DFT results

PET-OMat-S (machine-learned potential) gives PdAgSn$_8$ in C222, No. 21 an incompressibility of 45 GPa.
PBE predicts that L12 ScIn$_3$ has an incompressibility of 56 GPa.
PBEsol gives Ge$_3$As$_4$ in P-43m, No. 215 an incompressibility of 56 GPa.
SevenNet-0 (machine-learned potential) gives BaZn in Pm-3m, No. 221 an incompressibility of 18 GPa.
PW91 gives Cd2SSe in R3m an incompressibility of 51 GPa.
MACE-MPA-0 (machine-learned potential) gives Ti$_4$Al$_2$CP in P-3m1, No. 164 an incompressibility of 134 GPa.
PBE gives AuCu3-type YSn$_3$ an incompressibility of 57 GPa.
PBEsol predicts that Ga$_4$Al$_2$N$_3$P$_3$ in P3m1, No. 156 has an incompressibility of 114 GPa.
PBE gives CsRbH2 in P4/mmm an incompressibility of 13 GPa.
PBE+D3(BJ) gives MgTl2As2 in R-3m an incompressibility of 40 GPa.
PBEsol gives Na2NiO2 in I4/mmm (remark: not the ground state) an incompressibility of 46 GPa.
r2SCAN predicts that galena (PbS) has an incompressibility of 61 GPa. Experimentally, it has a bulk modulus of 52 GPa.
PBEsol gives B3AlP4 in P-4m2 an incompressibility of 140 GPa.
MACE-MPA-0 (machine-learned potential) predicts that Mg$_2$Sn$_2$GeO$_8$ in C2/m, No. 12 has an incompressibility of 126 GPa.
PBEsol predicts that dhcp Al has an incompressibility of 82 GPa. Measurements on Al (Fm-3m) find a bulk modulus of 75.5 GPa (293 K).
optB88-vdW gives CuAu-ordered InGaSb$_2$ an incompressibility of 41 GPa.
SevenNet-l3i5 (machine-learned potential) predicts that CaCdSi2O6 in C2/c has an incompressibility of 74 GPa.
SevenNet-0 (machine-learned potential) gives LiAgCl2 in Pmn21 an incompressibility of 25 GPa.
MACE-MPA-0 (machine-learned potential) gives BaSr$_2$Hf$_3$O$_9$ in Cmmm, No. 65 an incompressibility of 162 GPa.
PBE predicts that defect chalcopyrite HgGa$_2$S$_4$ has an incompressibility of 37 GPa. Measurements on HgGa2S4 (I-4) find a bulk modulus of 48.1 GPa (defect chalcopyrite, powder, high-pressure experiment).
PET-OMat-S (machine-learned potential) predicts that TiWGe in P-62m, No. 189 has an incompressibility of 185 GPa.
r2SCAN predicts that HgZn$_3$S$_2$Se$_2$ in P3m1, No. 156 has an incompressibility of 65 GPa.
PBE+D3(BJ) predicts that InGa$_3$Te$_4$ in P3m1, No. 156 has an incompressibility of 26 GPa.
PET-OMat-S (machine-learned potential) gives WTiV2O8 in C2/m an incompressibility of 196 GPa.